Compound	Space group	Method	Remark	Calculated band gap E_g [eV]	expt.
InGa3N4	Pmn21	an optimally tuned hybrid with spin-orbit coupling	-	2.47	In0.25Ga0.75N (alloy, wurtzite, P63mc): band gap = 2.71 eV (film, spectroscopic ellipsometry)
BiHfVO6	P21212	DD-r2SCANH with spin-orbit coupling	-	4.30	-
MgBe4S5	I-4	HSE06	-	4.22	-
Ca2Ge3O8	C2/m	HSE06	-	5.06	-
MgIn2Te4	R-3m	HSE06+D3	-	1.10	-
Ti2SnB	P63/mmc	r²SCAN	-	0.00	-
NaSbN2	R3m	rev-vdW-DF2	-	1.35	-
CaSn3Te4	R3m	HSE06	-	0.42	-
La2O2(O2)	C2/m	an optimally tuned hybrid with spin-orbit coupling	-	6.37	-
CsGaSi7Te12	R3	HSE06	-	2.42	-
Cs2Cr3Te4	C2/c	HSE06	-	1.61	-
NaCu3S3	P63/mmc	r2SCAN+rVV10	-	0.00	-
ZnSiAs2	P-42c	G0W0 with spin-orbit coupling	-	1.04	ZnSiAs2 (I-42d): band gap = 1.7 eV
Rb2Sn2O3	Pmmn	r²SCAN	-	1.61	-
NaVW2S6	P63/mcm	HSE06	-	1.68	-
Ba2Hf7O16	R-3	HSE06	-	5.71	-
NaCoRh2O5	Cmcm	r2SCAN+U	-	0.40	-
HfTaCN	P4/mmm	HSE06	-	0.00	-
NaLa2BiSe2	P-3m1	HSE06	without spin-orbit coupling	0.34	-
ZnTiO3	R-3c	HSE06	-	4.03	ZnTiO3 (R-3): band gap = 3.06 eV
V2Mo2O11	P1	HSE06	-	2.51	-
Tl2SiTe3	Pnma	HSE06	-	0.50	-
Ba2Pd3O8	R-3m	HSE06	-	1.90	-
Si2TeS3	P21	HSE06	-	3.03	-
Ca5V3O13	P63/m	HSE06	-	3.43	-
PaOsSb	F-43m	r²SCAN	-	0.00	-
Os2HfSi	Fm-3m	HSE06	-	1.12	-
NaCaSnCl5	Cm	HSE06	-	3.15	-
CsSiBS4	I-4	HSE06	-	4.18	-
Ca3N2	C2/m	HSE06	-	2.42	Ca3N2 (α, anti-bixbyite, Ia-3): band gap = 1.55 eV
CdTe2	Pa-3	HSE06	-	1.06	CdTe2 (Pa-3): band gap = 1.08 eV (film, indirect gap)
Ba2AuP	Cmcm	HSE06	-	0.00	-